Simulation summary

r2SCAN gives TiZrIn in P6₃/mmc, No. 194 a near-Fermi-level density of states (DOS, window half-width ≈ 0.2 eV) of 1.046 states/eV per atom, a direction-averaged Drude plasma frequency of 3.563 eV, a free-carrier plasma energy in the ab plane of 2.798 eV, an intraband plasma energy for polarisation parallel to the c axis of 4.736 eV, an orientation-averaged ρλ product of 12.05 10⁻¹⁶ Ω m² and a ρλ perpendicular to the c-axis of 17.23 10⁻¹⁶ Ω m².
LDA predicts that BeLi₂SiTe₄ in I4̄, No. 82 has a hole eff. mass (directional harmonic avg.) of 0.351 m_0.
r2SCAN gives Pb4ZnS3Se2 in I4mm a CBM effective mass of 0.24 m_0.
HSE06 gives Pd₂AgSn in Fm3̄m, No. 225 (remark: doubtful: it includes the strain energy of another functional's geometry) an E_form of -0.53 eV atom⁻¹.
MEAM (force field) predicts that AlN (+2% uniaxial strain along [0001]) has a cell volume per atom of 10.5 Å3/atom. In experiments on unstrained AlN (P63mc), the volume is 10.43 Å³/atom (diffraction).
PBEsol predicts that Sr₄LaZn in P4/mmm, No. 123 has a calculated bandgap energy of 0.00 eV.
HSE06 predicts that Li₂BaMg₂Si₂ in R3̄m, No. 166 has an E_form of -0.36 eV atom⁻¹.
HSE06 predicts that Cs₂SnBrCl₃I₂ in Fmm2, No. 42 (+3% biaxial strain in the (100) plane, other dimensions held) has a calculated bandgap energy of 2.02 eV.
HSE06 gives Y2SiS in P4/mmm a cell volume per atom of 23.0 Å3/atom.
r2SCAN+D3(BJ) predicts that ZnCdAt4 in P2221 (+1.8% shear strain between [010] and [001]) has a calculated smallest direct gap of 2.061 eV.
r2SCAN+D3(BJ) gives ZrTa₃Si₄Te₄ in I4mm, No. 107 (-1.2% biaxial strain in the (001) plane) a near-Fermi-level density of states (DOS, window half-width ≈ 0.4 eV) of 0.348 states/eV per atom, a strain energy of 4.333 meV per atom and a direction-averaged in-plane stress σip (positive for tension) of -2.792 GPa.
PBEsol predicts that Li₂CdPbO₄ in I4̄2m, No. 121 has a cell volume per atom of 12.6 Å3/atom.